DFT (r2SCAN) predicts that the (11-20) facet of rhombohedral Al2 Ga3 P3 Sb2 (R3m) (6.1 Å slab) has a CBM depth below vacuum of 4.84 eV.
DFT (r2SCAN) predicts that the (110) surface of Pd4Ag (Immm) (9.0 Å film) has a mean density of states in a window of roughly ±0.2 eV centred on EF of 1.637 states/eV per atom.
DFT (r2SCAN) predicts that the (100) facet of tetragonal Cu1 Hf1 Pd1 Pt1 (I-4m2) (9.9 Å slab) has a surface formation energy of 2.24 J/m2.
DFT (PBEsol) gives the (001) facet of tetragonal Ge1 O6 Ti2 (P42/mnm) (4.4 Å slab) a surface formation energy of 2.24 J/m2.
DFT (PBEsol) gives triclinic Ag2 Ca1 O4 Sr1 (P-1) (remark: doubtful) an ε(0) of 23.2.
hybrid DFT (HSE06) gives the (110) surface of Ca2RuRhO6 (C2/m) (8.9 Å film) (remark: doubtful) a CBM depth below vacuum of 4.82 eV.
MN12-SX predicts that the neutral V_Mg defect (next to 10 Mg and 2 Ni) in hexagonal Mg5 Ni1 (P-62m) (periodic cell with 36 atoms) has a mean density of states in a window of roughly ±0.4 eV centred on EF of 0.376 states/eV per atom.
DFT (r2SCAN) predicts that the (110) facet of cubic F6 Fe1 Y1 (Fm-3m) (8.7 Å slab) has a work function Φ of 6.60 eV.
HISS gives the (001) surface of MgRh2Si (Cmcm) (10.5 Å film) a calculated band gap of 0.00 eV.
DFT (r2SCAN) gives the (110) facet of cubic Co1 Rh1 Ta1 Zn1 (F-43m) (8.5 Å slab) a magnetization M of 0.18 Bohr magnetons per atom.
rVV10 predicts that monoclinic Br6 Cd2 Sn1 (C2/m) has a volume of 31.3 Å^3/atom.
hybrid DFT (HSE06) predicts that a neutral N vacancy in ZnGeN2 (I-42d) (32-atom cell) has a calculated largest gap near EF of 2.106 eV and a calculated energy separation between the highest filled and lowest empty states of 0.000 eV. In experiments on undoped ZnGeN2 (Pna21), the band gap is 3.42 eV (powder).